Simulation summary

1. Mg4TeSSe2 (I-42m): hybrid DFT (HSE06) computed band gap 3.39 eV
2. orthorhombic ordered NbAs0.5P0.5(010) slab (Imm2), 3.4 Å film: DFT (PBEsol) (remark: doubtful: the gap is so narrow that the bands may be crossed or inverted) computed band gap 0.07 eV
3. half-Heusler ZrCoSb: DFT (PBE) computed band gap 1.08 eV
4. monoclinic FeCo2Pt3 (C2/m): DFT (PBE) computed band gap 0.00 eV
5. SnSi4C5 (Cm): PBE0 computed band gap 2.32 eV
6. orthorhombic LaSO (Cmce): HSE06+D3(BJ) computed band gap 2.55 eV; vs lab value: optical gap 2.56 eV (the onset of absorption within the sulphur pairs, at an unstated temperature, by diffuse reflectance, on a powder)
7. w-aluminum nitride(11-20) slab, 6.3 Å film: hybrid DFT (HSE06) computed band gap 3.96 eV; vs lab value: bulk AlN (2H, P63mc): band gap 6.2 eV (300 K)
8. monoclinic LaY5Nb2O14 (C2/m): rSCAN computed band gap 3.37 eV
9. P-gold monobromide: MS2 computed band gap 1.73 eV
10. SnGePBr, 2D sheet: DFT (PBE) computed band gap 0.84 eV
11. trigonal iron(III) chloride (P312), 2D sheet, 1 layer: DFT (PBEsol) computed band gap 0.33 eV
12. tetragonal Ti2NbN3(001) slab (I4/mmm), 12.9 Å film: DFT (PBEsol) computed band gap 0.00 eV
13. monoclinic ordered Sn0.5Ge0.5Te(010) slab (Cm), 12.9 Å film: DFT (r2SCAN) computed band gap 0.81 eV
14. orthorhombic ordered Al0.5In0.5Sb0.75As0.25 (Cmm2): r2SCANh computed band gap 1.06 eV
15. rhombohedral NiSO (R3m), 2D sheet, 1 layer: hybrid DFT (HSE06) computed band gap 1.28 eV
16. orthorhombic indium(I) iodide (Cmcm): HSE06@PBE computed band gap 1.67 eV
17. tetragonal ordered PbHf0.25Zr0.25Ti0.5O3 (I4mm): HSEsol computed band gap 2.89 eV
18. high-temperature clinoenstatite (magnesium metasilicate): HSE06@PBE computed band gap 6.35 eV; vs lab value: MgSiO3 (enstatite, Pbca): band gap 8.8 eV (300 K, normal-incidence specular reflectance)
19. tetragonal Li4RhH4(001) slab (I4/m), 8.1 Å film: DFT (LDA) computed band gap 0.00 eV
20. rhombohedral TiGePTe2 (R3m), 2D sheet, 1 layer: DFT (LDA) computed band gap 0.00 eV
21. NaBiF4 (R-3m): HSE06@PBE computed band gap 6.00 eV
22. zinc-blende GaSb (F-43m): HSE06@PBE computed band gap 0.77 eV; vs lab value: band gap 0.68 eV (sphalerite, 298 K)
23. orthorhombic perovskite SZO(001) slab (Pnma), 8.6 Å film: r2SCAN+rVV10 computed band gap 4.09 eV
24. diamond cubic silicon: HSE06@PBE computed band gap 1.15 eV; vs lab value: band gap 1.12 eV (diamond, 300 K)
25. rhombohedral ordered Cd0.5Zn0.5S0.5Se0.5(11-20) slab (R3m), 12.0 Å film: PBE+D3(BJ) computed band gap 1.53 eV; vs lab value: Cd0.5Zn0.5S0.5Se0.5 (wurtzite, P63mc): band gap 2.45 eV (film, 300 K, optical transmission)
26. monoclinic ordered Hf0.5Zr0.25Ti0.25Te2 (P2/m): optB88-vdW computed band gap 0.00 eV
27. orthorhombic TiNbO4(100) slab (Cmmm), 13.1 Å film: DFT (PBEsol) computed band gap 0.00 eV
28. zinc-blende GaN (F-43m), (110) surface, 9.5 Å film: DFT (PBEsol) computed band gap 1.60 eV; vs lab value: bulk GaN (zincblende, F-43m): band gap 3.23 eV (direct, modulated photoreflectance)
29. wurtzite zinc(II) oxide(10-10) slab, 11.4 Å film: hybrid DFT (HSE06) computed band gap 2.45 eV; vs lab value: bulk ZnO (wurtzite, P63mc): band gap 3.35 eV (300 K, direct)
30. orthorhombic boron nitride (Fmm2), 2D sheet, 3 layers: rev-vdW-DF2 computed band gap 3.79 eV; vs lab value: BN (hexagonal, trilayer, P63/mmc): band gap 6.2 eV (few layers, doped, 3 layers, 4.7 K, scanning tunnelling spectroscopy)
31. orthorhombic Ag2GeS3(100) slab (Cmc2_1), 17.5 Å film: HSE06@PBE computed band gap 1.91 eV; vs lab value: bulk Ag2GeS3 (Cmc21): band gap 1.98 eV (optical absorption edge)
32. rhombohedral Be2PI (R3m), 2D sheet, 2 layers: hybrid DFT (HSE06) computed band gap 1.32 eV